1. beryllium mercury selenide BeHg<sub>4</sub>Se<sub>5</sub> [#82]: MACE-MPA-0 (machine-learned potential) minimum optical phonon frequency ω<sub>min</sub> at the Γ point (imaginary modes negative) 23.62 1/cm
2. manganese cobalt boride MnCo<sub>3</sub>B<sub>2</sub> [#42]: HSE06 volume per atom 9.2 A^3/atom
3. In2AlGaN3As [Pm]: LDA (remark: doubtful: it includes the strain energy of another functional's geometry) formation enthalpy -0.37 eV per atom
4. molybdenum germanide Mo<sub>7</sub>Ge [#200]: HSE06 (remark: doubtful: it includes the strain energy of another functional's geometry) formation enthalpy 0.04 eV per atom
5. KH2N [P21/m]: evGW0@r2SCAN computed band gap 5.34 eV
6. GaB2N2P [I-4m2], at 9 GPa: PBEsol computed band gap 0.67 eV
7. Ca2SnO4 [Pbam], -3% biaxial strain in the (001) plane: PBEsol minimum optical phonon frequency ω<sub>min</sub> at the Γ point (imaginary modes negative) 109.9 1/cm
8. Hf6CuAg5 [Cmm2]: LDA (remark: doubtful: it includes the strain energy of another functional's geometry) ΔH<sub>mix</sub> relative to HfCu (P4/nmm) and HfAg (P4/nmm) 14.73 meV per atom
9. RuCu<sub>8</sub> intermetallic [#139], cell parameters taken from RuNi<sub>8</sub>: HLE17 electronic density of states near the Fermi level (within about 0.2 eV) 0.498 states/eV per atom
10. cubic BaZrO3 [Pm-3m], -2% uniaxial strain along [001]: G0W0+BSE refractive index n at 589 nm with electron-hole interaction 2.239
11. Sc2Ti2O7 [C2/m]: HSE06+BSE electron–hole binding energy of the lowest direct excitonic state 1.152 eV, energy of the lowest optically active exciton 4.423 eV, refractive index n at 589 nm with electron-hole interaction 2.190
12. La<sub>2</sub>Rh intermetallic [#166], -0.8% (0001) biaxial strain: HSE06 volume per atom 32.8 A^3/atom
13. Ag1 Cl6 Na1 Pb1 Sn1 [#146]: PBEsol static relative permittivity 20.8
14. silver aluminum sulfide AgAlS<sub>2</sub> [#156]: LDA volume per atom 17.4 A^3/atom [expt.: volume = 18.14 Å³/atom (diffraction)]
15. Ti3Al2 [R-3m]: PBEsol B<sub>0</sub> 117 GPa
16. lutetium thallium sulfide LuTlS<sub>2</sub> [#166]: PBE0@PBE computed band gap 2.33 eV